First-principles data

In experiments on As2S3 (P21/c), the volume is 23.38 Å³/atom (diffraction).
Q: What does r2SCAN+rVV10 give for As2S3 (P21)?
A: The average volume per atom is 25.0 Å3/atom.

As measured, RbAsO2 (Pbcm) has a volume of 19.13 Å³/atom (diffraction).
Q: What does GGA-PBEsol give for RbAsO2 (I-4)?
A: The average volume per atom is 20.9 Å3/atom.

Task: estimate the r²SCAN result for K3Sb2I7Br2 (C2, no. 5).
Answer: average volume per atom 43.4 Å3/atom

Q: What does r2SCAN+rVV10 give for Hg3Ta2O2F8 (P21/c, no. 14)?
A: The average volume per atom is 17.0 Å3/atom.

Q: What does r²SCAN give for elpasolite Rb2NaLuF6?
A: The average volume per atom is 16.8 Å3/atom.

Task: estimate the r2SCAN+rVV10 result for BaPdBi (P-6m2).
Answer: average volume per atom 31.1 Å3/atom

Q: What does r2SCAN+rVV10 give for CsGa2SbSe2 (P-4m2)?
A: The average volume per atom is 29.4 Å3/atom.

Q: What does r²SCAN give for ZrNiP (Pnma, no. 62)?
A: The average volume per atom is 14.1 Å3/atom.

Q: What does r²SCAN give for MgSi(PO4)2 (C2/m, no. 12)?
A: The average volume per atom is 10.0 Å3/atom.

Q: What does r²SCAN give for Zr3NbN4 (R-3m, no. 166)?
A: The average volume per atom is 11.7 Å3/atom.

Task: estimate the r2SCAN+U result for Na2CoRhO4 (P-3m1, no. 164).
Answer: average volume per atom 10.1 Å3/atom

Q: What does r2SCAN+rVV10 give for Tl3OBr (P63/mmc, no. 194)?
A: The average volume per atom is 26.5 Å3/atom.

Task: estimate the GGA-PBEsol result for CaMgPd2H6 (Fm-3m, no. 225).
Answer: average volume per atom 9.4 Å3/atom

Q: What does vdW-DF-cx give for RaHgTeS (Cmc21)?
A: The average volume per atom is 33.4 Å3/atom.

Task: estimate the r2SCAN+rVV10 result for NaBaIr4As4 (Cmmm, no. 65).
Answer: average volume per atom 20.5 Å3/atom

Q: What does r²SCAN give for Mg3MoN4 (I-43m)?
A: The average volume per atom is 10.1 Å3/atom.